{"compound": "bct C", "space_group": "I4/mmm", "method": "MACE-MPA-0+D3(BJ) (machine-learned potential)", "incompressibility [GPa]": 425, "experimental value": "C (cubic, Fd-3m): bulk modulus = 442 GPa (298 K)"}
{"compound": "rhombohedral potassium metaniobate", "space_group": "R3m", "system": "+1% [0001] uniaxial strain", "method": "GW (G0W0 from PBE)", "calculated Eg^dir [eV]": 4.899}
{"compound": "Co1 Mn1 Ni6", "space_group": "P4/mmm", "system": "+2% [001] uniaxial strain", "method": "PBE", "calculated Eg [eV]": 0.00}
{"compound": "Ti2Sn", "space_group": "P63/mmc", "system": "at 5 GPa", "method": "PET-OMat-S (machine-learned potential)", "volume per atom [A^3/atom]": 17.7, "experimental value": "Ti2Sn (P63/mmc) at ambient pressure: volume = 17.81 Å³/atom (diffraction)"}
{"compound": "AuCu3-type YIn3", "method": "vdW-DF-cx", "incompressibility [GPa]": 62}
{"compound": "Mg2CdSbCl3", "space_group": "P4/mmm", "method": "PET-OMAD-S (machine-learned potential)", "incompressibility [GPa]": 49}
{"compound": "Sc2Te3 (scandium sesquitelluride)", "space_group": "R-3m", "method": "LDA", "Voigt–Reuss–Hill shear modulus [GPa]": 23.91, "aggregate Young's modulus Y (VRH) [GPa]": 59.27, "C11 [GPa]": 78.85, "C12 [GPa]": 20.55, "C13 [GPa]": 19.90, "C33 [GPa]": 64.09}
{"compound": "SnSi3C2Ge2", "space_group": "Cm", "method": "PBE", "unit-cell edge length a [Å]": 16.27, "b lattice parameter [Å]": 3.067, "c lattice constant [Å]": 5.295, "volumetric mass density [g/cm^3]": 4.710, "mean nearest-neighbour (NN) spacing [Å]": 2.089, "conventional-cell β [°]": 96.57}
{"compound": "In2 N6 Sc1 Y3", "space_group": "Pmmm", "system": "biaxially strained by +3% in the (001) plane, cell otherwise fixed", "method": "r²SCAN", "average in-plane normal stress (+ tensile, − compressive) [GPa]": 11.27}
{"compound": "LaYO3 (lanthanum yttriate)", "space_group": "P3m1", "system": "-1.5% (10-10) biaxial strain", "method": "PBEsol", "volume per atom [A^3/atom]": 14.5}
{"compound": "Cd1 Se3 Th1", "space_group": "Cmcm", "method": "SevenNet-l3i5 (machine-learned potential)", "Voigt–Reuss–Hill shear modulus [GPa]": 19.16, "aggregate Young's modulus Y (VRH) [GPa]": 52.41, "polycrystalline Poisson's ratio ν (Hill average)": 0.368, "longitudinal wave speed cL in a polycrystal [km s⁻¹]": 3.536, "isotropic aggregate VS [km s⁻¹]": 1.617, "elastic-constant Debye temperature TD [K]": 182.3}
{"compound": "Sr2CoWS6", "space_group": "Fm-3m", "system": "at 4 GPa", "method": "PBE", "maximum local spin moment [μ_B]": 0.938}
{"compound": "CrGeTe3", "system": "sheet, -1.2% biaxial strain in its plane", "method": "MACE-MPA-0 (machine-learned potential)", "E_strain [meV per atom]": 2.587, "mean normal membrane stress (tension positive) [N/m]": -0.851}
{"compound": "Ba2 O6 Ti1 V1", "space_group": "P4/mmm", "method": "PBE", "formation energy per atom [eV atom⁻¹]": -2.90}
{"compound": "ordered PbS0.875Se0.125", "space_group": "P2/m", "system": "+0.75% (001) biaxial strain", "method": "HSE06", "calculated Eg [eV]": 0.83}
{"compound": "GaAl3N4", "space_group": "Pm", "system": "-3% uniaxial strain along [100]", "method": "PBE", "CBM effective mass [mₑ]": 0.28}
{"compound": "Al1 As4 Li1 Sn2", "space_group": "I-4", "system": "3 GPa", "method": "PBE+D3(BJ)", "volume per atom [A^3/atom]": 24.1}
{"compound": "O1 Pb1 S1", "space_group": "P4/nmm", "system": "lattice parameters set to MoOS values", "method": "LDA", "electronic density of states near the Fermi level (within about 0.2 eV) [states/eV per atom]": 0.536}
{"compound": "cubic cadmium monosulfide", "space_group": "F-43m", "system": "-1.5% (001) biaxial strain", "method": "r2SCAN+D3(BJ)", "E_strain [meV per atom]": 1.688, "average in-plane normal stress (+ tensile, − compressive) [GPa]": -0.703}
{"compound": "Cr2 N2 Nb1 W1", "space_group": "P4mm", "method": "PET-OMat-S (machine-learned potential)", "C44 [GPa]": 105.0, "polycrystalline Poisson's ratio ν (Hill average)": 0.304, "longitudinal wave speed cL in a polycrystal [km s⁻¹]": 6.868, "isotropic aggregate VS [km s⁻¹]": 3.646, "elastic-constant Debye temperature TD [K]": 544.7}
{"compound": "MnTe", "space_group": "P63/mmc", "method": "PW91", "remark": "doubtful", "electronic density of states near the Fermi level (within about 0.2 eV) [states/eV per atom]": 0.458}
{"compound": "GaP (gallium monophosphide)", "system": "under +4.5% shear between [110] and [001]", "method": "r²SCAN", "E_strain [meV per atom]": 9.175, "shearing stress (τ) [GPa]": 3.189}
{"compound": "Bi1 Sb1 Sc2 Se4 Te2", "system": "isolated sheet, isotropic in-plane strain of +2%", "method": "r²SCAN", "hole effective mass (harmonic mean over directions) [mₑ]": 0.425}
{"compound": "Au1 K5 P1 Sb1", "space_group": "P6_3mc", "method": "LDA", "CBM effective mass [mₑ]": 0.26}
{"compound": "Au1 S2 Sb1", "space_group": "C2/m", "method": "RPBE+D3", "Fermi-level density of states [states/eV per atom]": 0.216}
{"compound": "Li3 O16 Ti8", "space_group": "P-4m2", "method": "GFN1-xTB (tight binding)", "volume per atom [A^3/atom]": 8.6}
{"compound": "VSe (vanadium(II) selenide)", "space_group": "Fm-3m", "method": "LDA", "remark": "not the ground state", "electronic density of states near the Fermi level (within about 0.2 eV) [states/eV per atom]": 1.744, "mean carrier speed at the Fermi energy [10⁵ m/s]": 2.031, "spin polarisation near the Fermi level [%]": 78.91, "maximum local spin moment [μ_B]": 2.019, "C11 [GPa]": 205.5, "C12 [GPa]": 31.05}
{"compound": "K2 Ni1 O6 Sn2", "space_group": "C222_1", "method": "PBE+U", "volume per atom [A^3/atom]": 19.0}
{"compound": "AlB2-type yttrium diboride", "method": "rSCAN", "volume per atom [A^3/atom]": 12.1, "experimental value": "volume = 12.12 Å³/atom (diffraction)"}
{"compound": "NbWMo2S8", "space_group": "P-6m2", "method": "PBE+D3(BJ)", "unit-cell edge length a [Å]": 3.186, "c lattice constant [Å]": 24.00, "volumetric mass density [g/cm^3]": 5.705, "mean nearest-neighbour (NN) spacing [Å]": 2.417, "min. W–1NN distance [Å]": 2.414, "maximum first-shell W–neighbour separation r_max [Å]": 2.414}
{"compound": "ordered Sc0.5Ga0.5N", "space_group": "R-3m", "method": "r²SCAN", "formation energy per atom [eV atom⁻¹]": -1.18}
{"compound": "Al2AsSb", "space_group": "P3m1", "method": "PBE+D3(BJ)", "C13 [GPa]": 28.57, "C33 [GPa]": 130.4, "C44 [GPa]": 26.91, "polycrystalline Poisson's ratio ν (Hill average)": 0.265, "Vickers hardness (empirical model) [GPa]": 5.084, "longitudinal wave speed cL in a polycrystal [km s⁻¹]": 5.129}